Calculated properties

Within PBE+D3(BJ), a two-dimensional (2D) nanosheet of BiGaCS in #160 (1 layer) is found to have an enthalpy of formation of 0.22 eV atom⁻¹.

Within PBE0@PBE, GaSBr in #59 is found to have a calculated E_gap of 2.97 eV.

Within r2SCAN meta-GGA, the LaScAl2O6(100) surface in #44 (10.7 Å film) (remark: doubtful: the cells may differ in a second way, such as a distortion that only some of them made, so their differences needn't come from the stated change) is found to have an electron affinity (EA) of 1.71 eV.

TaMnIrAl in #216 was studied in DFT-LDA, where its Voigt–Reuss–Hill shear modulus equals 130.2 GPa, its Young's modulus (Voigt–Reuss–Hill average) equals 336.4 GPa, its elastic constant C11 equals 442.4 GPa, its elastic constant C12 equals 181.9 GPa, its elastic constant C44 equals 130.2 GPa and its isotropic Poisson ratio (VRH) equals 0.291.

the Ta2O5(100) surface in #65 (7.7 Å film) was studied in HSE06@PBE, where its electron affinity (EA) equals 3.29 eV. Experiment gives Ta2O5 (phase not stated) an electron affinity of 3.3 eV.

HfZr in #187 was studied in PET-OMat-S (machine-learned potential), where its atomic volume equals 22.9 Å³ per atom.

Pb2ZrTiO6 in #123 was studied in MACE-MPA-0 (machine-learned potential), where its bulk modulus K equals 166 GPa. Experimentally, PbZr0.5Ti0.5O3 (alloy) has a bulk modulus of 76 GPa (ceramic, sample possibly porous).

Within r2SCAN meta-GGA, Mg replacing Al (MgAl) in AlGa3N4 in #215 (1 in 4) is found to have a substitution energy of 3.23 eV.

Within DFT (PBEsol), a neutral H interstitial defect (H_i) in WN in #164 (36-atom cell) is found to have a largest displacement of a host atom of 0.085 angstrom.

the hexagonal CdSe(10-10) surface (15.2 Å film) was studied in WC (remark: doubtful: it includes the strain energy of another functional's geometry), where its surface energy per unit area equals 0.36 J/m^2.

the PdNiGeSi(100) surface in #31 (3.4 Å film) was studied in AM05 (remark: doubtful: it includes the strain energy of another functional's geometry), where its surface energy per unit area equals 1.46 J/m^2.

AlIn4As3Sb2 in #8 was studied in PET-MAD-S 1.6 (machine-learned potential), where its bulk modulus K equals 52 GPa.

SnSi7 in #35 was studied in DFT (PBE), where its atomic volume equals 23.3 Å³ per atom.

Within PBE0@PBE, a two-dimensional (2D) nanosheet of Al4Te2SeS is found to have an ionization potential (IP) of 6.43 eV.

The neutral C vacancy (VC) in KMo2AgC2 in #187 (24-atom cell) was studied in DFT (PBE), where its average outward relaxation of the first-neighbor shell around the defect equals -0.059 angstrom and its largest displacement of a host atom equals 0.077 angstrom.

In replacing Pt (InPt) in a sheet of PtSe2 (25% In) was studied in GFN1-xTB (tight binding), where its calculated maximum gap around the Fermi energy equals 0.910 eV and its calculated E_gap (HOMO-LUMO) equals 0.000 eV.

Within DFT (PBE), a neutral N vacancy (next to 3 Ge) in Ge3Si3N8 in P-6 (28-atom cell) is found to have a total spin moment ms of the cell of 1 Bohr magnetons and a largest local magnetic moment (spin contribution) of 0.082 Bohr magnetons.

Within rSCAN, Si2GeN4 in P21/m is found to have a calculated E_gap of 4.03 eV.

Within MACE-MPA-0 (machine-learned potential), Y2TaNbO8 in P2 is found to have an atomic volume of 12.7 Å³ per atom.

Within DFT (PBEsol), Rb2K3Ba3 in #51 is found to have a length of lattice vector a of 4.813 angstrom, a b lattice parameter of 15.08 angstrom and a c-axis lattice parameter of 15.23 angstrom.

Within HSE06@PBE, the In3AlGa2P3As3(10-10) surface in #157 (6.2 Å film) is found to have a calculated minimum direct band gap of 1.913 eV.

Ti2AlAs in #44 was studied in DFT (PBE), where its atomic volume equals 16.8 Å³ per atom.

Within PET-MAD-S 1.6+D3(BJ) (machine-learned potential), ScAlN2 in #8 is found to have an atomic volume of 9.7 Å³ per atom.

Sn replacing Al (SnAl) (next to 8 Al, 2 W and 2 Zr) in ZrWAl6 in #12 (under +1% of biaxial strain in the (001) plane ({101} on the underlying tetragonal axes), 2.78% Sn) was studied in DFT-LDA, where its DOS near EF (about ±0.4 eV) equals 0.316 states/eV per atom.

Within PBE0@PBE, the (0001) surface of InGaO3 in R-3 (14.3 Å film) is found to have a calculated minimum direct band gap of 3.782 eV. Experimentally, bulk InGaO3 (β-Ga2O3 type, C2/m) has a band gap of 3.3 eV (approximate).

the C16 Al2Cu(101) surface (9.4 Å film) was studied in EAM (force field), where its surface energy per unit area equals 1.22 J/m^2.

A sheet of GaS in P-6m2 (4 layers) was studied in HSE06@PBE, where its calculated minimum direct band gap equals 2.862 eV. In experiments on bulk GaS (P63/mmc), the smallest direct gap is 2.92 eV (modulated reflectance at room temperature).

Within PET-OMat-S (machine-learned potential), the InBNP(11-20) surface in #160 (6.8 Å film) is found to have a surface energy per unit area of 0.90 J/m^2.

The neutral Hf vacancy (VHf) (8-fold site) in Hf5Ga3 in #193 (32-atom cell, Ga-rich) was studied in DFT (PBEsol), where its formation enthalpy equals 1.95 eV.

Within r2SCAN meta-GGA, the alpha-Fe(110) surface (13.8 Å film) is found to have a total magnetic moment per atom of 2.71 Bohr magnetons per atom.

Within PET-MAD-S 1.6 (machine-learned potential), GaBP2 in #156 is found to have an elastic constant C44 of 69.64 GPa, an isotropic Poisson ratio (VRH) of 0.210, a Vickers hardness (empirical model) of 12.19 GPa, a polycrystalline longitudinal sound velocity of 7.646 km/s, an aggregate shear-wave velocity VS of 4.633 km/s and a Debye temperature from elastic constants of 608.4 K.

the ZrN(10-10) surface in #194 (8.2 Å film) was studied in DFT (PBEsol), where its E_vac − EF equals 3.97 eV. When ZrN (Fm-3m) is measured, the work function is 3.9 eV.